Calculated properties

Formula & Space group & Case & measured & Method & Remark & Calculated energy band gap [eV] \\
\hline
CdZnSSe & P3m1 & [0001]–[11$\bar{2}$0] shear strain: +2.25% & Cd0.5Zn0.5S0.5Se0.5 (wurtzite, P63mc): band gap = 2.45 eV (film, 300 K, optical transmission) & HSE06@PBE & - & 1.42 \\
spinel CuTi$_{2}$S$_{4}$ & Fd$\bar{3}$m & at 1.5 GPa & CuTi2S4 (spinel, Fd-3m) at ambient pressure: band gap = 0 eV (metallic, no gap) & HSE06 & - & 0.00 \\
cubic BaTiO3 & Pm-3m & - & band gap = 3.41 eV (thermal gap from high-temperature equilibrium conductivity (above 600 C), conductivity minimum vs PO2) & GW (G₀W₀@LDA) & - & 3.14 \\
Cs$_{2}$PbF$_{6}$ & Fm$\bar{3}$m & at 0.5 GPa & - & HSE06@PBE & - & 5.78 \\
monoclinic indium germanate & - & - & band gap = 4.43 eV & HSE06@PBE & doubtful: the k-points may have missed a band edge, or a crossing of bands & 3.76 \\
MgPbGe$_{2}$N$_{4}$ & Cm & at 2.5 GPa & - & rSCAN & - & 1.54 \\
rock salt magnesium oxide & - & (001) in-plane biaxial strain of +2% & unstrained MgO (rock-salt, Fm-3m): band gap = 7.8 eV (approximate) & PBEsol & - & 4.35 \\
In2SeS & Pm & Pm order with 56% unlike pairs & - & HSE06@PBE & - & 1.19 \\
PbGe3 & P3m1 & on the lattice of SnGe3 & - & PBE+D3(BJ) & - & 0.00 \\
AlBN$_{2}$ & R3m & (0001) in-plane biaxial strain of -1% & - & GW (G₀W₀@PBE) & - & 4.56 \\
Ti$_{2}$CN & P4/mmm & (100) in-plane biaxial strain of +1.5% & - & WC & - & 0.00 \\
HfPtSSe3 & - & sheet, +1% biaxial strain in its plane & - & PBEsol & - & 0.65 \\
tetragonal AgLaO$_6$V$_2$ & No. 123 & at 8 GPa & - & optB88-vdW & - & 0.00 \\
fluorite cadmium fluoride & - & (111) plane strained biaxially by +2%, remaining dimensions unchanged & unstrained CdF2 (cubic fluorite, Fm-3m): band gap = 8.0 eV & PBE0@PBE & - & 5.58 \\
germanium selenide (GeSe) & - & freestanding sheet, biaxial strain ε$_{∥}$ = -1% & - & HSE06@PBE & - & 1.11 \\
rhodium silicide (RhSi) & P2$_{1}$/c & under uniaxial strain of -1.2% in the [001] direction & - & PBE & - & 0.00 \\